PBE0 predicts that orthorhombic dicalcium germanide has an average volume per atom of 28 Å3/atom. Measurements on Ca2Ge (P63mc) find a volume of 31.39 Å³/atom (diffraction).